First-principles data

ZnSnO<sub>3</sub> (C2/m, monoclinic) / LDA / theoretical E<sub>g</sub> 0.52 eV; vs expt.: ZnSnO3 (R-3): band gap 3.7 eV (powder, optical absorption)
trigonal Te (P3<sub>2</sub>21, trigonal) / r2SCAN / theoretical E<sub>g</sub> 0.50 eV; vs expt.: band gap 0.33 eV
ordered GeS<sub>0.5</sub>Te<sub>0.5</sub> (R-3m, rhombohedral) / PBEsol (remark: doubtful: the gap is so narrow that the bands may be crossed or inverted) / theoretical E<sub>g</sub> 0.03 eV
Pd<sub>2</sub>MgNiO<sub>4</sub> (C2/m, monoclinic) / HSE06 / theoretical E<sub>g</sub> 0.00 eV